At the PET-MAD-S 1.6 (machine-learned potential) level, ZnAlAsS (R3m) (under biaxial strain of +2% in the (10-10) plane) shows a total energy per atom referenced to zero strain of 6.987 meV per atom and an average in-plane normal stress (+ tensile, − compressive) of 2.584 GPa. At the DFT-PBEsol level, In6P5N (C222) (remark: without LO-TO splitting) shows a highest Γ-point phonon frequency of 454 cm^-1. According to WC, Ba2SrCdS4 (P2/m) has a calculated minimum vertical band gap of 1.683 eV. At the DFT-r2SCAN level, eta-AuSn4 (Ccce) (under uniaxial strain of +1.6% in the [001] direction) shows a volume per atom of 26 Å3/atom. In experiments on unstrained AuSn4 (Aea2), the volume is 24.84 Å³/atom (diffraction). At the DFT-PBEsol level, LaZnPO (R-3m) shows a volume per atom of 18 Å3/atom. According to Stillinger-Weber (force field), Zn4SSe2Te (I-42m) (under uniaxial strain of -1% in the [001] direction) has a total energy per atom referenced to zero strain of 0.511 meV per atom and a uniaxial normal stress (compression negative) of -0.691 GPa. According to DFT-r2SCAN, Sr2CoAuP2 (P-6m2) (remark: doubtful) has a near-EF spin polarization of -75.42 % and a maximum spin magnetic moment on a single atom of 1.616 μ_B. At the DFT-PBEsol level, Ba2H3Br (P-3m1) (remark: without LO-TO splitting) shows a highest Γ-point phonon frequency of 898 cm^-1. According to SCAN, Cd2InSbO6 (R3) has a hole effective mass (harmonic mean over directions) of 2.358 m₀. According to DFT-r2SCAN, In6As5N (P31m) has a volume per atom of 26 Å3/atom. According to vdW-DF, LiMgZn3Al (R3m) (remark: doubtful: it includes the strain energy of another functional's geometry) has an E_mix (ref. Mg2Zn3Al and Li2Zn3Al, both R-3m) of -18.25 meV per atom. According to DFT-r2SCAN, CdZn2SSe2 (Cm) (+3% uniaxial strain along [100], other dimensions held) has a total energy per atom referenced to zero strain of 7.121 meV per atom and a uniaxial normal stress (compression negative) of 3.185 GPa. At the DFT-r2SCAN level, SrAuSi (P-6m2) shows a volume per atom of 25 Å3/atom. At the DFT-HSE06 level, TiCu3 (Pmmn) (-3% uniaxial strain along [010]) (remark: without LO-TO splitting) shows a highest Γ-point phonon frequency of 267 cm^-1. At the BEEF-vdW level, LiScAlBiO6 (R3) shows a volume per atom of 11 Å3/atom. At the WC level, ZrNbMo (P3m1) shows a DOS within ~0.2 eV of EF of 1.155 states/eV per atom and an average electron speed at the Fermi level of 3.913 10⁵ m/s. According to DFT-r2SCAN, Mg2Hg4S3Se3 (P2/m) has a mean distance between the mercury site and the 6 closest atoms of 2.820 Å. According to r²SCAN+rVV10, ottemannite (tin sesquisulfide) (Pnma) has a calculated electronic band gap of 1.1 eV. When it is measured, the band gap is 1.1 eV. According to DFT-HSE06, VCrNi8 (P4/m) has a volume per atom of 11 Å3/atom. At the DFT-HSE06 level, La2Pd2GeAs (P-6m2) (pressure: 1 GPa) shows a calculated electronic band gap of 0.0 eV. According to DFT (LDA), Al6PAs4Sb (P3m1) has an E_f of -0.4 eV per atom. According to DFT-PBEsol, RhPt4Al5 (P4/mmm) (on the lattice of RhNi4Al5) has a DOS within ~0.2 eV of EF of 0.377 states/eV per atom. According to r²SCAN+rVV10, Co3Ga2Ge (Cmmm) has a volume per atom of 12 Å3/atom. At the DFT-HSE06 level, AlB2P3 (P3m1) shows a calculated electronic band gap of 0.8 eV. According to PET-OMAD-S (machine-learned potential), Cs2ZnCl2Br2 (I4/mmm) (remark: without LO-TO splitting) has a highest Γ-point phonon frequency of 181 cm^-1. According to r²SCAN+D3(BJ), Ca2SCl2 (P-3m1) has a volume per atom of 25 Å3/atom. According to HSE03, trinickel silicide (Pm-3m) has a DOS within ~0.2 eV of EF of 0.391 states/eV per atom and an average electron speed at the Fermi level of 1.903 10⁵ m/s. According to B1WC, Al4As3Sb (P3m1) has a calculated minimum vertical band gap of 1.406 eV. At the DFT-HSE06 level, tungsten mononitride (Pm-3m) shows a volume per atom of 11 Å3/atom. In experiments on WN (P-6m2), the volume is 10.23 Å³/atom (diffraction). At the DFT-PBEsol level, MnCoPtAu (Pmmm) (remark: not the ground state) shows a bulk modulus of 192 GPa. At the MGGAC level, Cs4TlI4Cl (I4) (-1.6% uniaxial strain along [100]) shows a calculated minimum vertical band gap of 4.409 eV. According to DFT-PBEsol, SrMgBr2 (R-3m) (remark: without LO-TO splitting) has a highest Γ-point phonon frequency of 167 cm^-1.